Computed values

r2SCAN+rVV10 gives Cs6In37Li6Sc47Te96 [P-3m1] a formation energy of -1.07 eV/atom.
r2SCAN+rVV10 gives Ba3O5Si [I4/mcm] a volume of 16.4 Å³/atom. In experiments on it, the volume is 16.62 Å³/atom (diffraction).
r2SCAN meta-GGA predicts that a (010) slab of Cu2NiSr3 [Pnma] (NSP calculation) has a work function of 2.73 eV.
HSE06 hybrid DFT predicts that O12SnV4 [R-3] has a calculated least direct gap of 3.35 eV and a calculated band gap with spin-orbit coupling of 3.30 eV.
r2SCAN meta-GGA gives Ga2IrNi6Zn3 [P1] a calculated band gap of 0.00 eV.
r2SCAN+U gives NiS2O7 [P21] a magnetic moment of 0.00 μB/atom.
r2SCAN meta-GGA predicts that a (102) slab of CdMgTe4Zn2 [I-42m] has a surface energy of 0.31 J/m2.
r2SCAN+rVV10 gives a (118) slab of La2Ru [I4/mmm] a work function of 2.57 eV.